Calculated properties

GaIn₃S₂Se₂ (R3m), +2% biaxial strain in the (0001) plane
functional: PBE+D3(BJ)
volume per atom: 27.1 Å^3/atom

Zn2SnSiO6 (R3), +1% biaxial strain in the (11-20) plane
functional: r2SCAN
volume per atom: 10.0 Å^3/atom

palladium, +2% biaxial strain in the (001) plane
functional: GFN1-xTB (tight binding)
volume per atom: 15.9 Å^3/atom
experiment: unstrained Pd (Fm-3m): volume 14.75 Å³/atom (diffraction)

Hg₄Te₅Zn (I4̄m2), +2.25% biaxial strain in the (110) plane
functional: PET-OMAD-S (machine-learned potential)
volume per atom: 33.6 Å^3/atom

aluminium niobate (Pmn2₁)
functional: MACE-MPA-0 (machine-learned potential)
volume per atom: 13.8 Å^3/atom

beta-silicon nitride
functional: PET-OMAD-S+D3(BJ) (machine-learned potential)
volume per atom: 10.4 Å^3/atom
experiment: volume 10.40 Å³/atom (295 K, diffraction)

AlAsGa₃N₃ (Amm2)
functional: PBE
volume per atom: 14.3 Å^3/atom

2H-CuGaO2 (P63/mmc)
functional: PET-OMAD-S (machine-learned potential)
volume per atom: 10.9 Å^3/atom
experiment: CuGaO2 (R-3m): volume 11.32 Å³/atom (diffraction)

Co₂FePd₂ (R3m)
functional: PBEsol
volume per atom: 12.5 Å^3/atom

InN₄Sc₂Y (I4̄m2), -1% uniaxial strain along [110]
functional: LDA
volume per atom: 12.0 Å^3/atom

In₂N₇Sc₃Y₂ (R3m), -1% biaxial strain in the (0001) plane
functional: PET-OMat-S+D3(BJ) (machine-learned potential)
volume per atom: 12.3 Å^3/atom

InAl3AsBi3 (Cm), +2.4% biaxial strain in the (001) plane
functional: MACE-MPA-0 (machine-learned potential)
volume per atom: 32.4 Å^3/atom

MoO₉W₂ (P3̄m1), +1.2% biaxial strain in the (0001) plane
functional: PBE
volume per atom: 14.2 Å^3/atom

titanium orthosilicate (P6̄m2), +3% uniaxial strain along [1-100]
functional: LDA
volume per atom: 20.2 Å^3/atom

BiTeCl (P63mc)
functional: revPBE+D3(BJ)
volume per atom: 31.6 Å^3/atom

MgO₂Zn (P6̄m2), -1% biaxial strain in the (10-10) plane
functional: r2SCAN
volume per atom: 11.1 Å^3/atom

HfZr (P-6m2)
functional: PBE
volume per atom: 22.9 Å^3/atom

GeWO5 (Pmma)
functional: CHGNet 0.3.0 (machine-learned potential)
volume per atom: 11.4 Å^3/atom

Co₆NbTa (P4/mmm), +0.8% uniaxial strain along [001]
functional: MACE-MPA-0 (machine-learned potential)
volume per atom: 12.2 Å^3/atom

MgO₆Sn₂Zn (R3), +1.2% biaxial strain in the (0001) plane
functional: PBE+D3(BJ)
volume per atom: 11.9 Å^3/atom

Bi₂Ni₃Sn₂ (C2/m), -1.5% biaxial strain in the (001) plane
functional: LDA
volume per atom: 18.1 Å^3/atom

Fe₂Ni₉Pt (P4/mmm), -1% uniaxial strain along [100]
functional: EAM (force field)
volume per atom: 11.1 Å^3/atom

ZnS (P6422)
functional: PBE+D3(BJ)
volume per atom: 17.6 Å^3/atom
experiment: ZnS (16-layer polytype, P63mc): volume 19.78 Å³/atom (diffraction)

NaCuO (I4/mmm)
functional: PBE
volume per atom: 15.7 Å^3/atom
experiment: volume 15.27 Å³/atom (diffraction)